Computed values

Within the Hubbard-I limit (on PBEsol, with multiplets scaled as the lanthanides' are), KUS2 [R-3m] is found to have a f-ion valence in the Hubbard-I approximation of 3 and an energy cost of promoting an electron from the occupied bands into the f states within Hubbard-I of 5.4 eV.
Within the Hubbard-I limit (on PBEsol, with multiplets scaled to measurement), KPrS2 [R-3m] is found to have a f-ion valence in the Hubbard-I approximation of 3 and an energy cost of promoting an electron from the occupied bands into the f states within Hubbard-I of 4.1 eV.
Li3Sm3Te2O12 [Ia-3d] was studied in the Hubbard-I limit (on PBEsol, with multiplets scaled to measurement), where its f-ion valence in the Hubbard-I approximation equals 3 and its energy cost of promoting an electron from the occupied bands into the f states within Hubbard-I equals 4.4 eV.